DFT results

1. LaOPZn (R-3m, #166): PBEsol (remark: doubtful) static dielectric constant 20.1
2. Mg2SiSe4 (I-42m): r²SCAN static dielectric constant 7.1
3. Rb2TlInO4 (P2/m), -2% biaxial strain in the (010) plane: PBEsol static dielectric constant 12.4
4. BrClH2O2PbSr (Cm, #8): r²SCAN static dielectric constant 12.5
5. CsPbBr3 (caesium lead bromide) (I4/mcm, #140), (110) in-plane biaxial strain of +0.8%: r²SCAN static dielectric constant 24.3 [measured: unstrained CsPbBr3 (Pnma): static permittivity = 20.5 (MHz dielectric measurement)]
6. BeTe (F-43m): PBEsol+D3(BJ) static dielectric constant 8.5
7. Sr2SiO4 (Fddd): PBEsol static dielectric constant 8.8
8. MgBe3Te4 (P-43m): r²SCAN static dielectric constant 8.4
9. ZnIn2TiO6 (R3), -4.5% uniaxial strain along [0001]: r²SCAN static dielectric constant 19.2
10. N2O3Si3 (Cmcm, #63): r²SCAN (remark: doubtful: it relaxed to a cell whose proportions differ from the given one's by over 8%) static dielectric constant 13.3
11. Al2Cd3Te6 (R3, #146): PBEsol static dielectric constant 10.9
12. Li2SSe2Sn (Imm2, #44): PBEsol (remark: doubtful) static dielectric constant 8.6
13. AcRb2S3TeY (Pm, #6): r²SCAN static dielectric constant 12.5
14. Cd2MgSe3 (Cmc21, #36): PBEsol (remark: doubtful) static dielectric constant 9.3
15. HP-Bi2O3 (P31c), +1.6% biaxial strain in the (0001) plane, other dimensions held: r²SCAN static dielectric constant 36.7 [measured: unstrained Bi2O3 (P21/c): static permittivity = 18.2 (298 K, at 2 MHz)]
16. BaCaPdO4 (P2/m): LDA (remark: doubtful) static dielectric constant 13.1
17. AlOPZn (Pca21, #29): r²SCAN static dielectric constant 11.6
18. cubic barium zirconium oxide: SG4 static dielectric constant 71.0 [measured: static permittivity = 39]
19. AlAsPSc (Cc, #9): PBEsol static dielectric constant 13.6
20. IrPSb (P21/c, #14), (001) in-plane biaxial strain of -1.5%: r²SCAN (remark: doubtful) static dielectric constant 24.1
21. Ba5O15Ta4 (P-3m1, #164), (0001) in-plane biaxial strain of +3%: r²SCAN static dielectric constant 124.3 [measured: unstrained Ba5O15Ta4 (P-3m1): static permittivity = 28 (powder, microwave resonator)]
22. CsRbThSnS4 (P2/m): PBEsol static dielectric constant 26.9
23. Mg6HfO8 (Fm-3m): r²SCAN static dielectric constant 11.6
24. Fr2Cs3RbH6 (Cm): r²SCAN static dielectric constant 9.2
25. CdCl6CsY (P312, #149): r²SCAN static dielectric constant 6.1
26. Cl2CuK (R-3m, #166): r²SCAN static dielectric constant 3.3
27. CaPbSr2Te4 (P2/m, #10), +1% uniaxial deformation along [001]: r²SCAN static dielectric constant 17.6
28. AsIr2SbSe2 (P21, #4): PBEsol static dielectric constant 23.3
29. moganite (SiO2) (C2/c), +3% biaxial strain in the (100) plane: PBEsol static dielectric constant 4.4 [measured: unstrained SiO2 (amorphous, silica glass): static permittivity = 3.8 (298 K)]
30. B1 magnesium selenide, +1.2% uniaxial deformation along [001]: LDA static dielectric constant 17.6
31. AlN2Sc (C2/m, #12), (100) in-plane biaxial strain of +1.5%: r²SCAN static dielectric constant 63.9
32. GeO8SiZr2 (I-4m2, #119), +2% biaxial (110) strain at constant perpendicular cell length: r²SCAN static dielectric constant 16.0